compound & space group & system & method & remark & maximum zone-center phonon frequency (no LO-TO splitting) [cm-1] & observed \\
\hline
BaTiO3 & Amm2 & -1% biaxial strain in the (010) plane & DFT-PBEsol & without LO-TO splitting & 511 & unstrained BaTiO3 (Amm2): highest zone-centre phonon 532 cm⁻¹ (Raman scattering) \\
hcp Y & - & uniaxially strained by +1.5% along [11-20], zero transverse strain & DFT-PBEsol & without LO-TO splitting & 152 & - \\
hexagonal Tl & P6$_{3}$/mmc, #194 & biaxial ε$_{∥}$ = +0.5%, (0001) plane & DFT-r2SCAN & doubtful: the k-mesh, or the interpolation on it, may be too coarse; without LO-TO splitting & 84 & - \\
trigonal ordered Cd$_{0.5}$Zn$_{0.5}$O & P3m1, #156 & - & DFT (LDA) & without LO-TO splitting & 563 & - \\